compound & space group & system & functional & volume [Å³/atom] & experiment \\
\hline
monoclinic Cu2HfTe3 & P21/m, No. 11 & - & GGA-PBEsol & 23.6 & Cu2HfTe3 (C2/m): volume 24.42 Å³/atom (diffraction) \\
tetragonal YSbSe & I4/mmm, No. 139 & - & HSE06 hybrid DFT & 25.2 & - \\
tetragonal Cs2GeCl5Br & I4mm, No. 107 & +1.6% uniaxial strain along [110] & HSE06 hybrid DFT & 33.3 & - \\
MgSc2O4 & R3m & - & PET-OMat-S (machine-learned potential) & 12.2 & - \\